Simulation summary

GW (G0W0 from r2SCAN) predicts that the neutral point defect O_{i} in monoclinic ordered Sc0.125Ga0.5Al0.375N [Cm] (supercell of 32 atoms) has a calculated largest eigenvalue gap in the neighborhood of the Fermi level of 4.227 eV and a calculated occupied-unoccupied gap of 4.227 eV.
DD-RSH-CAM predicts that the point defect Sb_{Mg} in tetragonal WZn2MgN4 [I-42m] (on 1 of 5 sublattice sites) (remark: doubtful) has a calculated largest eigenvalue gap in the neighborhood of the Fermi level of 1.359 eV.
HSE06 predicts that the point defect Te_{S} (site 3 of 3) in hexagonal Ga2S3 [P6_1] (on 1 of 18 sublattice sites) has a calculated largest eigenvalue gap in the neighborhood of the Fermi level of 2.215 eV and a calculated occupied-unoccupied gap of 2.215 eV. As measured, undoped Ga2S3 (Cc) has a band gap of 3.2 eV.
HSE06 gives the point defect Pb_{Sb} in half-Heusler PtLuSb [F-43m] (on 1 of 8 sublattice sites) a calculated largest eigenvalue gap in the neighborhood of the Fermi level of 0.284 eV and a calculated occupied-unoccupied gap of 0.000 eV.
DD-PBE0+SOC gives the neutral point defect V_{Se} (site 1 of 3) in triclinic AlGaZnSe3Te [P1] (supercell of 35 atoms) a calculated largest eigenvalue gap in the neighborhood of the Fermi level of 2.402 eV and a calculated occupied-unoccupied gap of 2.402 eV.
HSE06 predicts that orthorhombic Sn2SrTe3 [Pmc2_1] has a calculated largest eigenvalue gap in the neighborhood of the Fermi level of 0.913 eV and a calculated occupied-unoccupied gap of 0.913 eV.
r2SCAN+rVV10 gives a neutral Rb vacancy in Rb2PtH4 [P42/mnm] (56-atom cell) a calculated largest eigenvalue gap in the neighborhood of the Fermi level of 3.615 eV and a calculated occupied-unoccupied gap of 0.000 eV.
r2SCAN gives the point defect Rh_{Ca} in powellite (MoCaO4) (on 1 of 8 sublattice sites) a calculated largest eigenvalue gap in the neighborhood of the Fermi level of 1.372 eV and a calculated occupied-unoccupied gap of 1.372 eV. In experiments on undoped MoCaO4 (tetragonal scheelite, I41/a), the band gap is 3.79 eV (powder, UV-vis diffuse reflectance).
HSEsol gives the neutral point defect F_{i} in monoclinic Zn3GeTe2F6 [C2] (supercell of 36 atoms) a calculated largest eigenvalue gap in the neighborhood of the Fermi level of 1.753 eV, a calculated occupied-unoccupied gap of 1.753 eV, a net magnetic moment of the simulation cell (spin only) of 1 Bohr magnetons and a largest atomic spin magnetic moment of 0.473 Bohr magnetons.
CAM-B3LYP gives the neutral point defect Sb_{P} (site 1 of 3) in trigonal ordered Ga0.5Al0.5P0.5Sb0.5 [P3m1] (supercell of 48 atoms) a calculated largest eigenvalue gap in the neighborhood of the Fermi level of 2.739 eV and a calculated occupied-unoccupied gap of 2.739 eV.
HSE06 predicts that the neutral point defect V_{K} in monoclinic KAsS3 [P2_1] (supercell of 30 atoms) has a calculated largest eigenvalue gap in the neighborhood of the Fermi level of 2.600 eV and a calculated occupied-unoccupied gap of 0.000 eV.
HSE06 predicts that the point defect As_{S} (2-fold site) in monoclinic NaH2S2O4 [C2] (on 1 of 8 sublattice sites) has a calculated largest eigenvalue gap in the neighborhood of the Fermi level of 2.282 eV, a calculated occupied-unoccupied gap of 2.269 eV, a net magnetic moment of the simulation cell (spin only) of 1 Bohr magnetons and a largest atomic spin magnetic moment of 0.378 Bohr magnetons.
HSE06 gives N substituting for O (site 1 of 5) in CdZn7O8 [Pmm2] (1 in 16) (remark: doubtful: the cell isn't fully relaxed) a calculated largest eigenvalue gap in the neighborhood of the Fermi level of 0.480 eV, a calculated occupied-unoccupied gap of 0.000 eV, a net magnetic moment of the simulation cell (spin only) of 1 Bohr magnetons and a largest atomic spin magnetic moment of 0.569 Bohr magnetons.
MVS predicts that the point defect I_{Se} (site 3 of 7) in rhombohedral HgCd4Mg2Se7 [R3m] (on 1 of 28 sublattice sites) has a calculated largest eigenvalue gap in the neighborhood of the Fermi level of 1.750 eV and a calculated occupied-unoccupied gap of 0.000 eV.
mBJ gives the point defect In_{Hf} (site 1 of 2) in monoclinic ordered HfGe0.5Si0.5O4 [C2] (on 1 of 4 sublattice sites) a calculated largest eigenvalue gap in the neighborhood of the Fermi level of 5.716 eV and a calculated occupied-unoccupied gap of 0.000 eV.
r2SCAN+rVV10 predicts that the neutral point defect V_{O} (next to 3 Sn and 1 Zn) in monoclinic ZnSnO2 [Pm] (supercell of 32 atoms) has a calculated largest eigenvalue gap in the neighborhood of the Fermi level of 0.597 eV and a calculated occupied-unoccupied gap of 0.597 eV.